Simulation summary

| formula | symmetry | system | theory | theoretical smallest direct gap [eV] | lab value |
|---|---|---|---|---|---|
| SnGeSi2O8 | Cmmm | +1.6% biaxial strain in the (001) plane | HSE03 | 3.544 | - |
| In2Ga3P5 | R3m, rhombohedral | - | PBEsol | 0.780 | Ga0.6In0.4P (alloy, F-43m): band gap 1.85 eV (approximate, 30-35 nm film made by In ion implantation into GaP(111) and annealing) |
| KMgYN2 | P-4m2 | at 1 GPa | HSE06@PBE | 2.699 | - |
| zinc-blende AlAs | F-43m | -1.2% uniaxial strain along [001] | GW (G0W0@PBE) | 2.699 | unstrained AlAs (cubic, F-43m): smallest direct gap 2.95 eV |
| LiLu4AlSe8 | F-43m | +1.2% biaxial strain in the (110) plane | HSE06@PBE | 1.398 | - |
| thortveitite (Sc2Si2O7) | C2/m | +3% biaxial strain in the (001) plane | HSE06 | 6.393 | - |
| MgGeO3 (magnesium metagermanate) | C2/m, monoclinic | +1.5% strain along the [100] axis, no transverse cell relaxation | AM05 | 2.761 | unstrained MgGeO3 (Pbca): optical gap 5.68 eV (polycrystal, 295 K, diffuse reflectance) |
| Sn2ZrS6 | - | sheet | PBE | 1.013 | - |
| Bi2GaSbTe6 | - | free-standing 2D crystal, using the Bi2InSbTe6 cell parameters | PBEsol | 0.762 | - |
| PbSrZrSnO6 | P4/mmm, tetragonal | pressure: 2.5 GPa | HSE06@PBE | 4.187 | - |
| Li2TaNbO6 | R3, rhombohedral | +1.6% uniaxial strain parallel to [0001] | AM05 | 3.517 | - |
| Tl2CdTiTe4 | I-42m, tetragonal | - | GLLB-SC | 2.058 | - |